Simulation summary

the O<sub>6</sub>SnSr<sub>2</sub>Zr (010) surface (#14) (thickness t = 11.5 Å) was studied in DFT-HSE06, where its calculated minimum vertical band gap equals 4.303 eV. Within r2SCAN+D3(BJ), the scheelite-type scandium orthovanadate (001) surface (#88) (thickness t = 7.9 Å) is found to have a calculated minimum vertical band gap of 2.831 eV. In experiments on bulk ScVO4 (I41/amd), the optical gap is 3.49 eV (77 K, lowest band of the luminescence excitation spectrum).